Simulation summary

titanium orthosilicate(100) surface (No. 65), 6.3 Å film by DFT (PBE) → mean distance to the closest neighbouring atom 1.764 angstrom, film thickness t from the outermost nuclear positions 5.940 angstrom, minimum distance between any two atoms 1.658 angstrom
FeCo2Ni2 (I4/mmm), (110) surface, 5.3 Å film by DFT (PBE) → γ_surf 2.35 J m-2
WMoSe4 (Pmmn) by DFT (PBE) → computed lowest direct bandgap 1.059 eV; vs expt.: WMoSe4 (alloy, P63/mmc): smallest direct gap 1.6 eV (80 K, reflectance)
orthorhombic nickel germanide(010) surface, 5.1 Å film by DFT-LDA → γ_surf 1.81 J m-2
ScCo2Si2 (I4/mmm), (100) surface, 3.7 Å film by DFT (PBE) → electronic DOS in a window of about ±0.2 eV centered on the Fermi energy 0.910 states/eV per atom
SnSiO4(010) surface (No. 65), 6.4 Å film by HSE06@PBE → IP 8.85 eV
wurtzite indium antimonide(10-10) surface, 15.9 Å film by r2SCAN meta-GGA (remark: doubtful: it includes the strain energy of another functional's geometry) → γ_surf 0.39 J m-2
NaBaP(10-10) surface (No. 189), 20.4 Å film by DFT (PBE) → E_vac − E_CBM 1.75 eV